Computed values

gallium(III) arsenide (Pa-3, cubic), on the lattice of InAs
functional: GFN1-xTB (tight binding)
bulk modulus B_0: 37 GPa
experimental value: unstrained GaAs (F-43m): bulk modulus = 75.4 GPa (298 K, adiabatic)

chalcopyrite copper indium selenide
functional: MACE-MPA-0 (machine-learned potential)
remark: without LO-TO splitting
maximum zone-center phonon frequency (no LO-TO splitting): 198 1/cm
experimental value: highest zone-centre phonon = 212 cm⁻¹ (unpolarised far-infrared reflectivity)

ScGe2SbTe5 (P3m1), -0.75% biaxial strain in the (0001) plane
functional: rev-vdW-DF2
remark: doubtful
effective mass of electrons: 0.46 m_0

Ga2TeSe (P-3m1, trigonal), +1.5% uniaxial strain along [1-100]
functional: r2SCAN+rVV10
remark: without LO-TO splitting
maximum zone-center phonon frequency (no LO-TO splitting): 294 1/cm

CoNiGeSi (P4mm, tetragonal), +3% biaxial strain in the (100) plane
functional: DFT (r2SCAN)
D(E) averaged from about 0.2 eV below to about 0.2 eV above E_F: 0.504 states/eV per atom
mean Fermi speed: 3.255 10⁵ m/s

Fe3PtNi4 (P4/mmm), +1% uniaxial strain along [001]
functional: DFT (PBEsol)
total magnetic moment per atom: 1.41 μ_B/atom

BaAgNiP2 (I-4m2, tetragonal)
functional: DFT (PBEsol)
D(E) averaged from about 0.2 eV below to about 0.2 eV above E_F: 0.628 states/eV per atom

DyFe9Pb2 (P4/mbm)
functional: DFT (PBE)
volume per atom: 15.2 Å3/atom

Ga4P3As (Cm, monoclinic), +3% uniaxial strain along [010]
functional: GFN1-xTB (tight binding)
E_strain: 5.669 meV per atom
axial stress under uniaxial loading (tensile positive): 2.623 GPa

NbCo (Pm-3m, cubic), +1% uniaxial strain along [111]
functional: DFT-LDA
volume per atom: 13.5 Å3/atom

W2S3Te (P3m1)
functional: PBE+D3(BJ)
volume per atom: 18.9 Å3/atom

Rb2CaH4 (I4/mmm, tetragonal), -2% biaxial strain in the (110) plane
functional: DFT (PBEsol)
effective mass of electrons: 0.75 m_0

MoIr (R-3m)
functional: r2SCAN+rVV10
volume per atom: 14.7 Å3/atom
experimental value: MoIr (Pmma): volume = 14.64 Å³/atom (diffraction)

filled skutterudite LaFe4Sb12
functional: DFT (r2SCAN)
remark: doubtful: it includes the strain energy of another functional's geometry
E_f: -0.14 eV per atom

WMoO6 (Imma, orthorhombic), -1.5% biaxial strain in the (001) plane
functional: DFT (r2SCAN)
volume per atom: 13.9 Å3/atom

Mg4CdPdAs4 (Pm)
functional: DFT (PBEsol)
lowest ω_opt(Γ) (< 0 if imaginary): 40.79 1/cm

Sr2NCl (R-3m), -4.5% biaxial strain in the (0001) plane, other dimensions held
functional: PET-MAD-S 1.6 (machine-learned potential)
remark: without LO-TO splitting
maximum zone-center phonon frequency (no LO-TO splitting): 435 1/cm

CoPd (P-6m2, hexagonal), -2.4% uniaxial strain along [11-20]
functional: PET-OMat-S (machine-learned potential)
volume per atom: 13.2 Å3/atom

magnesium orthostannate (Pbam, orthorhombic)
functional: rigid-ion Morse (force field)
bulk modulus B_0: 144 GPa

NbWS4, sheet, +4% biaxial strain in its plane
functional: DFT (PBEsol)
work function: 6.02 eV

TiCoNiSi6 (P3m1, trigonal), -1% uniaxial strain along [11-20]
functional: DFT-LDA
D(E) averaged from about 0.2 eV below to about 0.2 eV above E_F: 0.272 states/eV per atom

Hf4ZrS10, sheet
functional: DFT (PBE)
E_vac − E_VBM: 6.38 eV

GeSnS2Se2, sheet
functional: DFT-LDA
E_vac − E_VBM: 6.02 eV

In4AlGa3P6As2 (Pm, monoclinic)
functional: HSE06@PBE
calculated band gap: 0.83 eV